Relaxed structures from a DFT study of Ir on Ga's site in Ga2O3 (C2/m)

They can include metastable forms and reference structures, such as a clean host or a free molecule. Learned potentials proposed many of the starting structures, and made any amorphous part.

A periodic cell (Ga63IrO96, charge +1, atomic moments summing to 0.9 μB), relaxed in r2SCAN with forces of up to 0.49 eV/Å left:
160
Lattice="0 -12.1589 0 10.8679 0 5.6456 -2.7772 -6.0795 11.2817" pbc="T T T"
O -0.295 -10.635 1.367
O -0.296 -7.596 1.376
O -0.297 -4.558 1.376
O -0.296 -1.519 1.367
Ga 0.669 -12.157 1.692
Ga 0.7 -9.112 1.661
Ga 0.7 -6.076 1.664
Ga 0.699 -3.041 1.661
O 3.578 -10.607 2.211
O 3.554 -7.589 2.214
O 3.554 -4.57 2.214
O 3.58 -1.547 2.208
O 1.207 -12.16 3.438
O 1.192 -9.124 3.43
O 1.183 -6.079 3.436
O 1.193 -3.035 3.431
Ga 4.047 -10.637 4.008
Ga 4.04 -7.595 3.987
Ga 4.04 -4.566 3.986
Ga 4.048 -1.521 4.01
O 5.045 -12.158 4.239
O 5.039 -9.116 4.262
O 5.041 -6.08 4.273
O 5.038 -3.043 4.26
Ga 0.819 -13.681 4.598
Ga 6.95 -12.16 4.612
Ga 0.82 -10.638 4.597
Ga 6.946 -9.113 4.609
Ga 0.823 -7.601 4.589
Ga 6.951 -6.08 4.6
Ga 0.823 -4.559 4.59
Ga 6.947 -3.047 4.609
O 2.706 -13.676 5.293
O 8.828 -12.159 5.297
O 2.707 -10.639 5.293
O 8.828 -9.118 5.297
O 2.706 -7.599 5.292
O 8.833 -6.079 5.296
O 2.707 -4.557 5.292
O 8.828 -3.041 5.297
O 0.649 -12.158 5.992
O 6.768 -10.639 5.998
O 0.652 -9.12 5.989
O 6.773 -7.598 5.999
O 0.652 -6.078 5.996
O 6.773 -4.56 5.999
O 0.651 -3.037 5.99
O 6.768 -1.519 5.998
Ga 2.528 -12.157 6.697
Ga 8.655 -10.636 6.695
Ga 2.532 -9.117 6.689
Ga 8.661 -7.597 6.696
Ga 2.534 -6.077 6.679
Ga 8.661 -4.561 6.696
Ga 2.532 -3.038 6.689
Ga 8.655 -1.522 6.696
O -1.687 -13.675 7.013
O 4.44 -12.155 7.008
O -1.686 -10.636 7.012
O 4.439 -9.114 7.02
O -1.676 -7.593 7.033
O 4.436 -6.075 7.034
O -1.676 -4.56 7.033
O 4.439 -3.037 7.02
Ga -0.686 -15.19 7.292
Ga 5.436 -13.674 7.31
Ga -0.689 -12.155 7.298
Ga 5.436 -10.634 7.309
Ga -0.685 -9.121 7.291
Ga 5.441 -7.594 7.305
Ga -0.67 -6.075 7.311
Ga 5.441 -4.555 7.305
O 2.171 -13.679 7.85
O 2.171 -10.636 7.85
O 2.163 -7.595 7.847
O 2.163 -4.561 7.848
O 8.307 -12.158 7.85
O 8.301 -9.118 7.852
O 8.301 -6.079 7.855
O 8.3 -3.04 7.852
O -0.203 -15.186 9.069
O 5.917 -13.678 9.08
O -0.211 -12.159 9.073
O 5.917 -10.64 9.08
O -0.203 -9.13 9.068
O 5.904 -7.598 9.082
O -0.214 -6.078 9.102
O 5.903 -4.561 9.083
Ga 2.652 -13.677 9.62
Ga 8.777 -12.163 9.626
Ga 2.653 -10.645 9.62
Ga 8.785 -9.125 9.623
Ga 2.672 -7.605 9.601
Ga 8.791 -6.084 9.625
Ga 2.674 -4.556 9.601
Ga 8.784 -3.043 9.623
O 3.647 -15.196 9.918
O 9.784 -13.68 9.901
O 3.65 -12.161 9.91
O 9.785 -10.646 9.901
O 3.647 -9.124 9.917
O 9.784 -7.606 9.914
O 9.784 -4.56 9.914
O 3.634 -6.081 9.954
Ga -0.61 -16.684 10.2
Ga 5.566 -15.196 10.237
Ga -0.582 -13.668 10.231
Ga 5.561 -12.16 10.239
Ga -0.581 -10.648 10.23
Ga 5.565 -9.124 10.236
Ga -0.609 -7.633 10.2
Ga 5.568 -6.08 10.239
O 1.317 -16.687 10.935
O 7.45 -15.203 10.933
O 1.313 -13.675 10.93
O 7.445 -12.16 10.933
O 1.313 -10.643 10.929
O 7.45 -9.118 10.932
O 1.315 -7.633 10.934
O 7.452 -6.081 10.932
O -0.742 -15.203 11.628
O 5.389 -13.68 11.637
O -0.743 -12.158 11.633
O 5.388 -10.639 11.636
O -0.743 -9.114 11.629
O 5.392 -7.599 11.636
O -0.736 -6.081 11.646
O 5.391 -4.563 11.637
Ga 1.151 -15.146 12.324
Ga 7.273 -13.678 12.332
Ga 1.143 -12.159 12.331
Ga 7.273 -10.64 12.332
Ga 1.149 -9.172 12.32
Ga 7.288 -7.6 12.326
Ir 1.177 -6.078 12.275
Ga 7.287 -4.562 12.327
O 3.06 -15.193 12.664
O 3.051 -12.158 12.662
O 3.057 -9.124 12.663
O 3.09 -6.08 12.687
Ga 4.061 -10.647 12.95
Ga 4.095 -16.68 12.963
Ga 4.062 -13.668 12.95
Ga 4.096 -7.64 12.962
O 6.905 -15.204 13.485
O 6.909 -12.159 13.49
O 6.905 -9.116 13.485
O 6.904 -6.081 13.481
O 4.537 -16.718 14.733
O 4.534 -13.679 14.724
O 4.533 -10.639 14.723
O 4.536 -7.6 14.732
Ga 7.369 -15.197 15.26
Ga 7.384 -12.162 15.264
Ga 7.37 -9.128 15.26
Ga 7.364 -6.083 15.254
O 8.367 -16.723 15.55
O 8.382 -13.685 15.546
O 8.382 -10.639 15.547
O 8.367 -7.602 15.549

A periodic cell (Ga31IrO48, charge +4), relaxed in HSE06 with forces of up to 0.32 eV/Å left:
80
Lattice="7.5168 1.5199 -5.6385 -6.1282 7.5993 -0.0024 4.7396 7.5993 5.6432" pbc="T T T"
O 3.453 6.193 -5.293
Ga 5.336 5.975 -4.654
Ga 5.267 3.018 -4.609
O 7.191 3.044 -4.294
O 1.06 7.601 -4.273
Ga 8.209 4.536 -3.984
Ga 2.082 6.101 -4.008
Ga 1.913 9.123 -3.857
O 4.937 4.556 -3.462
O 4.935 1.507 -3.432
O 5.082 7.667 -3.446
O 2.585 3.095 -2.233
O 2.565 6.144 -2.234
O 8.642 7.606 -2.213
O 2.579 9.136 -2.186
O 2.57 12.143 -2.226
Ga 5.415 4.552 -1.693
Ga -0.644 6.091 -1.702
Ga -0.685 9.12 -1.692
Ga 5.462 7.597 -1.538
Ga 5.447 10.646 -1.539
O 0.302 4.569 -1.36
O 6.41 6.066 -1.41
O 6.432 9.125 -1.426
O 0.274 10.635 -1.381
O 6.409 12.18 -1.414
O 0.284 7.615 -1.3
Ga 2.115 1.644 -1.161
Ga 2.221 4.629 -1.105
Ga 8.318 6.063 -1.05
Ga 2.225 7.62 -1.026
Ga 8.331 9.106 -1.032
Ga 2.195 10.666 -1.029
O 4.078 4.576 -0.377
O 4.057 13.684 -0.358
O -1.993 6.133 -0.282
O 4.091 7.613 -0.329
O -2.008 9.073 -0.276
O 10.189 9.125 -0.35
O 4.08 10.637 -0.332
O 2.038 6.094 0.342
O 2.032 9.116 0.35
O 8.143 10.666 0.323
O 2.024 12.155 0.337
O 2.064 2.945 0.363
O 8.132 7.602 0.361
O -3.976 7.594 0.58
Ir -2.213 7.6 1.016
Ga -2.194 10.76 0.999
Ga 3.882 15.188 1.021
Ga 3.937 6.124 1.075
Ga 3.935 9.138 1.088
Ga 3.909 12.174 1.058
O -0.392 7.596 1.293
O -0.291 4.551 1.354
O 5.84 6.107 1.415
O 5.854 9.134 1.403
O -0.317 10.642 1.366
O 5.832 12.19 1.357
Ga 6.821 10.676 1.633
Ga 0.689 12.176 1.619
Ga 0.781 5.992 1.664
Ga 6.841 7.619 1.705
Ga 0.763 9.2 1.65
O 3.536 4.584 2.195
O 3.554 7.621 2.215
O -2.443 9.05 2.196
O 3.556 10.657 2.204
O 3.538 13.693 2.217
O 1.129 9.083 3.405
O 1.175 12.125 3.397
O 1.118 15.211 3.554
Ga 3.999 7.614 3.985
Ga 4.025 10.663 3.964
Ga -2.142 12.166 3.974
O 4.998 9.132 4.286
O -1.143 13.687 4.286
Ga 0.803 10.603 4.546
Ga 0.719 13.576 4.471
O 2.674 10.651 5.249

A periodic cell (Ga31IrO48, charge +2, net moment 2 μB), relaxed in HSE06:
80
Lattice="7.5168 1.5199 -5.6385 -6.1282 7.5993 -0.0024 4.7396 7.5993 5.6432" pbc="T T T"
O 3.437 6.109 -5.288
Ga 5.298 3.016 -4.602
Ga 5.327 5.995 -4.625
O 7.215 3.032 -4.279
O 1.085 7.593 -4.269
Ga 8.214 4.542 -3.982
Ga 2.084 6.078 -3.991
Ga 2.022 9.112 -3.929
O 5.041 7.616 -3.452
O 4.952 1.505 -3.437
O 4.958 4.543 -3.444
O 2.568 3.056 -2.212
O 2.557 6.1 -2.216
O 8.662 7.597 -2.204
O 2.566 9.119 -2.195
O 2.561 12.144 -2.216
Ga 5.426 4.551 -1.673
Ga -0.665 6.078 -1.693
Ga -0.679 9.113 -1.69
Ga 5.446 7.596 -1.6
Ga 5.438 10.637 -1.601
O 0.293 4.557 -1.368
O 6.415 6.07 -1.396
O 6.425 9.118 -1.404
O 0.283 10.631 -1.375
O 6.411 12.164 -1.398
O 0.285 7.599 -1.34
Ga 2.159 1.573 -1.095
Ga 2.208 4.583 -1.066
Ga 8.327 6.065 -1.046
Ga 2.21 7.603 -1.04
Ga 8.331 9.108 -1.034
Ga 2.199 10.644 -1.04
O 4.09 4.567 -0.364
O 10.208 9.115 -0.355
O 4.079 13.676 -0.358
O -2.018 6.085 -0.327
O 4.092 7.601 -0.349
O -2.022 9.108 -0.323
O 4.086 10.63 -0.35
O 8.157 10.644 0.347
O 2.033 12.152 0.348
O 2.051 3.009 0.358
O 2.037 6.084 0.354
O -4.043 7.595 0.445
O 8.152 7.596 0.361
O 2.033 9.111 0.357
Ir -2.19 7.595 0.997
Ga -2.193 10.721 1.022
Ga 3.91 15.186 1.031
Ga 3.936 6.103 1.058
Ga 3.933 9.123 1.064
Ga 3.92 12.159 1.05
O -0.29 4.548 1.365
O 5.843 6.09 1.393
O -0.311 7.594 1.357
O 5.847 9.12 1.386
O -0.297 10.643 1.372
O 5.835 12.163 1.369
Ga 0.702 12.168 1.647
Ga 0.744 6.026 1.668
Ga 6.84 7.605 1.687
Ga 0.738 9.164 1.664
Ga 6.827 10.648 1.654
O 3.564 4.577 2.206
O 3.569 7.607 2.209
O -2.478 9.094 2.187
O 3.569 10.64 2.204
O 3.559 13.678 2.207
O 1.146 9.101 3.429
O 1.171 12.143 3.425
O 1.146 15.2 3.489
Ga 4.021 7.602 3.98
Ga 4.035 10.641 3.97
Ga -2.109 12.162 3.981
O 5.018 9.118 4.279
O -1.115 13.682 4.281
Ga 0.769 13.626 4.541
Ga 0.805 10.62 4.581
O 2.694 10.635 5.269

A periodic cell (Ga31IrO48, charge +1, net moment 1 μB), relaxed in HSE06 with forces of up to 0.33 eV/Å left:
80
Lattice="7.5168 1.5199 -5.6385 -6.1282 7.5993 -0.0024 4.7396 7.5993 5.6432" pbc="T T T"
O 3.425 6.083 -5.288
Ga 5.31 3.024 -4.599
Ga 5.317 6.022 -4.6
O 7.225 3.032 -4.274
O 1.094 7.595 -4.268
Ga 8.218 4.548 -3.979
Ga 2.087 6.076 -3.984
Ga 2.059 9.113 -3.955
O 4.966 1.509 -3.437
O 4.964 4.54 -3.433
O 4.991 7.572 -3.437
O 2.556 3.049 -2.211
O 2.542 6.086 -2.207
O 8.675 7.596 -2.197
O 2.552 9.116 -2.2
O 2.553 12.152 -2.209
Ga 5.43 4.554 -1.661
Ga -0.678 6.074 -1.684
Ga -0.683 9.118 -1.681
Ga 5.442 7.597 -1.638
Ga 5.438 10.637 -1.638
O 0.288 4.554 -1.373
O 6.418 6.072 -1.378
O 6.425 9.118 -1.389
O 0.29 10.635 -1.374
O 6.415 12.163 -1.383
O 0.28 7.598 -1.343
Ga 2.169 1.552 -1.08
Ga 2.202 4.569 -1.052
Ga 8.329 6.071 -1.042
Ga 2.207 7.599 -1.042
Ga 8.331 9.113 -1.036
Ga 2.205 10.641 -1.044
O 4.09 4.566 -0.36
O -2.033 6.058 -0.352
O 4.094 7.599 -0.358
O -2.035 9.137 -0.35
O 10.215 9.116 -0.356
O 4.092 10.633 -0.358
O 4.086 13.676 -0.356
O 2.039 3.033 0.354
O 2.037 6.083 0.357
O -4.084 7.597 0.37
O 8.161 7.597 0.363
O 2.037 9.115 0.358
O 8.163 10.637 0.357
O 2.038 12.155 0.354
Ga 3.934 6.094 1.048
Ir -2.184 7.597 0.988
Ga 3.933 9.122 1.05
Ga -2.201 10.695 1.04
Ga 3.925 12.157 1.046
Ga 3.921 15.191 1.036
O -0.29 4.548 1.371
O 5.841 6.086 1.387
O -0.27 7.597 1.392
O 5.843 9.118 1.381
O -0.291 10.647 1.372
O 5.835 12.159 1.374
Ga 0.729 6.039 1.672
Ga 6.836 7.603 1.675
Ga 0.729 9.156 1.67
Ga 6.827 10.642 1.657
Ga 0.704 12.166 1.654
O 3.57 4.578 2.209
O 3.574 7.604 2.201
O -2.527 9.141 2.201
O 3.575 10.639 2.201
O 3.573 13.678 2.204
O 1.159 9.112 3.439
O 1.166 12.149 3.431
O 1.154 15.199 3.46
Ga 4.023 7.6 3.973
Ga 4.031 10.639 3.972
Ga -2.1 12.16 3.981
O 5.017 9.117 4.269
O -1.112 13.682 4.271
Ga 0.807 10.63 4.595
Ga 0.78 13.646 4.561
O 2.699 10.633 5.279

A periodic cell (Ga31IrO48), relaxed in HSE06 with forces of up to 0.41 eV/Å left:
80
Lattice="7.5168 1.5199 -5.6385 -6.1282 7.5993 -0.0024 4.7396 7.5993 5.6432" pbc="T T T"
O 3.414 6.065 -5.287
Ga 5.317 3.028 -4.595
Ga 5.322 6.046 -4.595
O 7.228 3.036 -4.262
O 1.096 7.595 -4.26
Ga 8.224 4.553 -3.975
Ga 2.09 6.077 -3.977
Ga 2.08 9.115 -3.967
O 4.974 1.512 -3.433
O 4.967 4.54 -3.432
O 4.958 7.54 -3.437
O 2.542 3.047 -2.21
O 2.532 6.079 -2.199
O 8.698 7.589 -2.186
O 2.546 9.112 -2.199
O 2.551 12.155 -2.201
Ga 5.437 4.557 -1.661
Ga -0.695 6.077 -1.668
Ga 5.437 7.598 -1.671
Ga -0.692 9.12 -1.664
Ga 5.435 10.634 -1.674
O 0.283 4.557 -1.376
O 6.423 6.076 -1.368
O 6.42 9.116 -1.375
O 0.296 10.636 -1.375
O 6.417 12.158 -1.375
O 0.277 7.598 -1.346
Ga 2.177 1.535 -1.067
Ga 2.195 4.561 -1.042
Ga 8.332 6.074 -1.039
Ga 2.2 7.597 -1.036
Ga 8.331 9.117 -1.047
Ga 2.209 10.636 -1.044
O 4.096 4.565 -0.363
O -2.053 6.031 -0.372
O 4.098 7.598 -0.364
O 10.222 9.116 -0.353
O -2.052 9.163 -0.372
O 4.1 10.636 -0.364
O 4.095 13.673 -0.355
O 2.027 3.049 0.35
O -4.133 7.596 0.328
O 2.042 6.078 0.36
O 8.168 7.598 0.365
O 2.045 9.123 0.359
O 8.165 10.632 0.364
O 2.042 12.159 0.359
Ga 3.934 6.09 1.04
Ir -2.211 7.594 0.969
Ga 3.934 9.122 1.039
Ga -2.197 10.67 1.039
Ga 3.931 12.158 1.043
Ga 3.928 15.193 1.044
O -0.28 4.553 1.379
O 5.843 6.082 1.379
O -0.237 7.599 1.447
O 5.841 9.118 1.378
O -0.281 10.642 1.369
O 5.837 12.159 1.376
Ga 0.717 6.064 1.678
Ga 6.834 7.601 1.665
Ga 0.719 9.133 1.676
Ga 6.826 10.641 1.659
Ga 0.703 12.16 1.658
O 3.58 4.576 2.201
O 3.578 7.605 2.197
O -2.559 9.173 2.198
O 3.58 10.64 2.199
O 3.58 13.677 2.205
O 1.158 12.152 3.433
O 1.162 15.199 3.439
O 1.179 9.127 3.452
Ga 4.029 7.598 3.972
Ga 4.03 10.64 3.974
Ga -2.094 12.153 3.974
O 5.015 9.119 4.259
O -1.112 13.677 4.259
Ga 0.807 10.637 4.603
Ga 0.79 13.663 4.576
O 2.704 10.633 5.287

A periodic cell (Ga31IrO48, charge +3, net moment 1 μB), relaxed in HSE06 with forces of up to 0.22 eV/Å left:
80
Lattice="7.5168 1.5199 -5.6385 -6.1282 7.5993 -0.0024 4.7396 7.5993 5.6432" pbc="T T T"
O 3.453 6.128 -5.288
Ga 5.29 3.004 -4.605
Ga 5.325 5.964 -4.647
O 7.207 3.028 -4.285
O 1.079 7.587 -4.267
Ga 8.207 4.534 -3.983
Ga 2.086 6.076 -3.998
Ga 1.994 9.108 -3.918
O 4.951 4.539 -3.451
O 4.948 1.494 -3.435
O 5.048 7.656 -3.441
O 2.576 3.054 -2.211
O 2.564 6.106 -2.223
O 8.657 7.591 -2.208
O 2.574 9.119 -2.199
O 2.564 12.137 -2.222
Ga 5.422 4.541 -1.681
Ga -0.648 6.076 -1.699
Ga -0.672 9.105 -1.695
Ga 5.465 7.589 -1.551
Ga 5.455 10.633 -1.55
O 0.297 4.553 -1.359
O 6.417 6.058 -1.406
O 6.44 9.113 -1.419
O 0.279 10.624 -1.373
O 6.414 12.164 -1.406
O 0.289 7.597 -1.309
Ga 2.144 1.579 -1.108
Ga 2.214 4.589 -1.081
Ga 8.328 6.054 -1.044
Ga 2.221 7.602 -1.041
Ga 8.344 9.099 -1.031
Ga 2.198 10.644 -1.039
O 4.088 4.567 -0.369
O 10.206 9.11 -0.353
O 4.072 13.667 -0.356
O -2.006 6.119 -0.311
O 4.092 7.601 -0.34
O -2.015 9.066 -0.307
O 4.084 10.625 -0.342
O 2.04 6.079 0.349
O 8.155 10.643 0.338
O 2.026 12.142 0.347
O 2.061 2.986 0.367
O 8.147 7.589 0.358
O 2.034 9.106 0.352
O -4.024 7.591 0.471
Ir -2.198 7.59 1.013
Ga -2.199 10.745 1.005
Ga 3.903 15.177 1.028
Ga 3.936 6.106 1.068
Ga 3.934 9.122 1.078
Ga 3.916 12.157 1.057
O -0.337 7.586 1.344
O -0.304 4.548 1.366
O 5.84 6.089 1.396
O 5.852 9.118 1.383
O -0.318 10.63 1.377
O 5.837 12.161 1.365
Ga 0.693 12.163 1.64
Ga 0.766 6.001 1.667
Ga 6.842 7.602 1.692
Ga 0.756 9.176 1.658
Ga 6.831 10.647 1.654
O 3.552 4.573 2.205
O 3.562 7.605 2.213
O -2.472 9.041 2.199
O 3.563 10.639 2.205
O 3.555 13.676 2.213
O 1.141 9.088 3.419
O 1.171 12.133 3.419
O 1.136 15.195 3.505
Ga 4.018 7.598 3.982
Ga 4.036 10.641 3.965
Ga -2.121 12.158 3.981
O 5.013 9.116 4.282
O -1.124 13.675 4.285
Ga 0.752 13.61 4.522
Ga 0.808 10.609 4.57
O 2.691 10.63 5.258

A periodic cell (Ga31IrO48, charge +4), relaxed in DD-RSH-CAM with forces of up to 0.15 eV/Å left:
80
Lattice="7.5168 1.5199 -5.6385 -6.1282 7.5993 -0.0024 4.7396 7.5993 5.6432" pbc="T T T"
O 3.463 6.201 -5.288
Ga 5.343 5.968 -4.678
Ga 5.273 3.017 -4.615
O 7.197 3.047 -4.306
O 1.071 7.601 -4.297
Ga 8.207 4.535 -3.985
Ga 2.08 6.102 -4.014
Ga 1.872 9.123 -3.83
O 4.976 4.56 -3.473
O 4.988 1.51 -3.432
O 5.118 7.684 -3.438
O 2.55 3.102 -2.236
O 2.527 6.149 -2.234
O 8.599 7.607 -2.214
O 2.535 9.14 -2.17
O 2.529 12.146 -2.221
Ga 5.422 4.555 -1.7
Ga -0.632 6.094 -1.698
Ga -0.677 9.12 -1.681
Ga 5.47 7.599 -1.516
Ga 5.456 10.643 -1.521
O 0.299 4.57 -1.352
O 6.404 6.067 -1.397
O 6.427 9.124 -1.393
O 0.265 10.639 -1.371
O 6.402 12.177 -1.407
O 0.284 7.617 -1.3
Ga 2.108 1.657 -1.165
Ga 2.217 4.641 -1.111
Ga 8.313 6.063 -1.044
Ga 2.217 7.622 -1.016
Ga 8.328 9.102 -1.026
Ga 2.188 10.671 -1.019
O 4.068 4.572 -0.398
O 10.184 9.126 -0.361
O 4.05 13.686 -0.37
O -1.99 6.136 -0.279
O 4.082 7.61 -0.335
O -2.012 9.067 -0.274
O 4.072 10.637 -0.34
O 8.154 10.667 0.33
O 2.029 12.155 0.346
O 2.072 2.933 0.375
O 2.042 6.097 0.354
O 8.142 7.603 0.377
O 2.035 9.114 0.367
O -3.945 7.593 0.619
Ir -2.219 7.595 1.024
Ga -2.19 10.769 0.974
Ga 3.887 15.187 1.02
Ga 3.941 6.129 1.074
Ga 3.94 9.14 1.086
Ga 3.917 12.176 1.053
O -0.29 4.547 1.346
O -0.406 7.596 1.264
O 5.842 12.192 1.342
O 5.845 6.107 1.403
O 5.86 9.135 1.402
O -0.32 10.642 1.353
Ga 0.754 9.207 1.646
Ga 6.817 10.677 1.624
Ga 0.681 12.174 1.61
Ga 0.776 5.982 1.66
Ga 6.834 7.619 1.706
O 3.574 4.582 2.185
O 3.594 7.623 2.215
O -2.406 9.027 2.201
O 3.597 10.66 2.199
O 3.582 13.692 2.214
O 1.084 9.075 3.401
O 1.138 12.115 3.393
O 1.079 15.209 3.564
Ga 4.008 7.613 3.99
Ga 4.033 10.664 3.961
Ga -2.141 12.163 3.972
O 4.995 9.135 4.291
O -1.148 13.681 4.281
Ga 0.797 10.592 4.543
Ga 0.71 13.56 4.464
O 2.668 10.655 5.229

A periodic cell (Ga31IrO48, charge +4), relaxed in DD-RSH-CAM:
80
Lattice="7.5168 1.5199 -5.6385 -6.1282 7.5993 -0.0024 4.7396 7.5993 5.6432" pbc="T T T"
O 3.465 6.175 -5.291
Ga 5.338 5.914 -4.743
Ga 5.277 2.995 -4.615
O 7.193 3.049 -4.299
O 1.069 7.603 -4.296
Ga 8.192 4.55 -3.989
Ga 2.073 6.097 -4.028
Ga 1.908 9.126 -3.858
O 4.974 4.545 -3.494
O 4.975 1.502 -3.44
O 5.108 7.624 -3.396
O 2.545 3.101 -2.225
O 2.533 6.162 -2.246
O 8.617 7.591 -2.211
O 2.552 9.143 -2.176
O 2.533 12.139 -2.227
Ga 5.424 4.553 -1.729
Ga -0.639 6.098 -1.703
Ga -0.681 9.12 -1.692
O 0.299 4.579 -1.35
O 6.421 6.054 -1.403
Ga 5.51 7.586 -1.383
O 6.436 9.12 -1.403
O 0.259 10.64 -1.375
Ga 5.492 10.65 -1.398
O 6.411 12.185 -1.404
O 0.279 7.62 -1.319
Ga 2.139 1.64 -1.14
Ga 2.209 4.656 -1.126
Ga 8.334 6.053 -1.047
Ga 2.198 7.632 -1.024
Ga 8.356 9.097 -1.04
Ga 2.176 10.665 -1.023
O 4.07 4.6 -0.428
O 10.196 9.121 -0.361
O 4.059 13.671 -0.372
O -2.016 6.121 -0.322
O 4.067 7.621 -0.306
O -2.04 9.079 -0.319
O 4.06 10.635 -0.315
O 8.153 10.659 0.326
O 2.018 12.148 0.347
O 2.069 2.961 0.387
O 2.038 6.102 0.352
O 8.143 7.603 0.37
O 2.025 9.122 0.367
O -4 7.594 0.617
Ga -2.202 10.831 0.912
Ir -2.204 7.595 0.968
Ga 3.893 15.183 1.022
Ga 3.921 6.152 1.095
Ga 3.917 9.146 1.113
Ga 3.906 12.178 1.067
O -0.358 7.591 1.338
O 5.84 12.177 1.342
O -0.324 4.567 1.362
O 5.836 6.115 1.378
O 5.857 9.133 1.38
O -0.359 10.625 1.362
Ga 0.727 9.178 1.643
Ga 6.83 10.668 1.638
Ga 0.657 12.168 1.604
Ga 0.756 6.012 1.659
Ga 6.843 7.618 1.711
O 3.582 4.6 2.179
O 3.581 7.636 2.239
O -2.419 9.086 2.243
O 3.594 10.665 2.211
O 3.578 13.69 2.209
O 1.087 9.079 3.401
O 1.123 12.116 3.383
O 1.087 15.207 3.543
Ga 4.033 7.614 4.004
Ga 4.065 10.659 3.958
Ga -2.135 12.169 3.963
O 5.02 9.134 4.295
O -1.133 13.677 4.278
Ga 0.808 10.592 4.527
Ga 0.733 13.572 4.474
O 2.679 10.632 5.202

A periodic cell (Ga31IrO48, charge +3, net moment 1 μB), relaxed in DD-RSH-CAM with forces of up to 0.19 eV/Å left:
80
Lattice="7.5168 1.5199 -5.6385 -6.1282 7.5993 -0.0024 4.7396 7.5993 5.6432" pbc="T T T"
O 3.429 6.097 -5.284
Ga 5.294 3.014 -4.577
Ga 5.312 6 -4.598
O 7.22 3.035 -4.285
O 1.089 7.598 -4.285
Ga 8.221 4.536 -3.956
Ga 2.062 6.075 -4
Ga 2.017 9.113 -3.924
O 5.065 7.621 -3.462
O 4.982 1.508 -3.433
O 4.979 4.542 -3.43
O 2.523 3.048 -2.209
O 2.511 6.087 -2.225
O 8.615 7.603 -2.214
O 2.515 9.115 -2.176
O 2.529 12.143 -2.187
Ga 5.433 4.544 -1.664
Ga -0.671 6.08 -1.706
Ga -0.668 9.11 -1.682
Ga 5.47 7.59 -1.623
Ga 5.434 10.63 -1.606
O 0.298 4.568 -1.36
O 6.413 6.062 -1.384
O 6.414 9.12 -1.38
O 0.278 10.627 -1.353
O 6.39 12.158 -1.382
O 0.277 7.593 -1.337
Ga 2.176 1.56 -1.089
Ga 2.221 4.581 -1.064
Ga 8.311 6.083 -1.056
Ga 2.19 7.582 -1.054
Ga 8.328 9.113 -1.039
Ga 2.184 10.638 -1.025
O 4.082 4.556 -0.373
O 4.091 7.582 -0.391
O 10.2 9.126 -0.368
O 4.073 13.694 -0.396
O -2.029 6.078 -0.34
O -2.029 9.097 -0.332
O 4.091 10.624 -0.324
O 2.048 2.998 0.366
O 2.044 6.084 0.356
O 8.157 7.6 0.368
O 2.055 9.125 0.402
O 8.159 10.642 0.352
O 2.061 12.127 0.389
O -4.028 7.588 0.468
Ga 3.959 9.017 0.95
Ga 3.949 12.257 0.934
Ga 3.936 6.075 1.047
Ir -2.188 7.588 0.982
Ga -2.194 10.706 1.011
Ga 3.913 15.213 1.027
O -0.321 7.584 1.341
O -0.288 4.531 1.353
O 5.844 6.087 1.374
O 5.823 9.128 1.4
O -0.301 10.638 1.363
O 5.81 12.144 1.377
Ga 0.73 6.018 1.65
Ga 6.831 10.643 1.649
Ga 0.681 12.166 1.644
Ga 6.828 7.603 1.682
Ga 0.705 9.147 1.664
O 3.588 4.562 2.189
O 3.617 7.595 2.189
O -2.456 9.074 2.18
O 3.61 13.682 2.183
O 3.68 10.636 2.282
O 1.127 9.117 3.427
O 1.154 12.122 3.422
O 1.111 15.19 3.486
Ga 4.021 7.589 3.969
Ga -2.095 12.163 3.955
Ga 4.102 10.634 4.189
O 5.029 9.095 4.291
O -1.114 13.676 4.269
Ga 0.765 13.612 4.539
Ga 0.779 10.618 4.592
O 2.669 10.636 5.301

A periodic cell (Ga31IrO48, charge +2, net moment 2 μB), relaxed in DD-RSH-CAM:
80
Lattice="7.5168 1.5199 -5.6385 -6.1282 7.5993 -0.0024 4.7396 7.5993 5.6432" pbc="T T T"
O 3.445 6.109 -5.279
Ga 5.308 3.016 -4.609
Ga 5.333 5.996 -4.632
O 7.225 3.03 -4.287
O 1.096 7.595 -4.28
Ga 8.209 4.542 -3.983
Ga 2.081 6.079 -3.992
Ga 2.019 9.112 -3.925
O 5.07 7.624 -3.459
O 4.996 1.505 -3.442
O 4.997 4.544 -3.449
O 2.53 3.057 -2.209
O 2.516 6.099 -2.21
O 8.623 7.597 -2.201
O 2.522 9.12 -2.184
O 2.519 12.147 -2.21
Ga 5.431 4.552 -1.672
Ga -0.655 6.078 -1.693
Ga -0.669 9.113 -1.688
Ga 5.45 7.597 -1.601
Ga 5.442 10.635 -1.603
O 0.287 4.557 -1.359
O 6.406 6.072 -1.386
O 6.417 9.118 -1.389
O 0.275 10.633 -1.364
O 6.404 12.161 -1.39
O 0.281 7.6 -1.335
Ga 2.151 1.576 -1.092
Ga 2.201 4.584 -1.06
Ga 8.32 6.067 -1.039
Ga 2.203 7.603 -1.03
Ga 8.325 9.108 -1.029
Ga 2.192 10.646 -1.031
O 4.082 4.563 -0.374
O 4.085 7.6 -0.36
O 10.203 9.116 -0.367
O 4.081 10.631 -0.362
O 4.073 13.677 -0.37
O -2.023 6.092 -0.335
O -2.028 9.1 -0.332
O 2.057 3.008 0.369
O 2.042 6.083 0.368
O 8.161 7.597 0.373
O 2.038 9.111 0.373
O 8.166 10.644 0.357
O 2.039 12.152 0.36
O -4.028 7.595 0.464
Ir -2.182 7.595 0.992
Ga -2.188 10.72 1.015
Ga 3.928 12.159 1.043
Ga 3.919 15.186 1.025
Ga 3.942 6.104 1.053
Ga 3.939 9.124 1.059
O -0.315 7.593 1.346
O -0.285 4.547 1.356
O 5.849 6.089 1.383
O 5.854 9.121 1.379
O -0.293 10.643 1.363
O 5.844 12.164 1.358
Ga 0.695 12.167 1.645
Ga 0.733 6.027 1.667
Ga 6.833 7.605 1.685
Ga 0.728 9.162 1.664
Ga 6.823 10.648 1.651
O 3.602 4.575 2.2
O 3.611 7.607 2.205
O -2.45 9.086 2.179
O 3.61 10.642 2.199
O 3.603 13.678 2.201
O 1.107 9.101 3.432
O 1.133 12.141 3.429
O 1.106 15.199 3.494
Ga 4.029 7.601 3.981
Ga 4.04 10.642 3.97
Ga -2.103 12.161 3.981
O 5.012 9.119 4.287
O -1.12 13.68 4.286
Ga 0.761 13.622 4.545
Ga 0.799 10.618 4.587
O 2.689 10.639 5.258
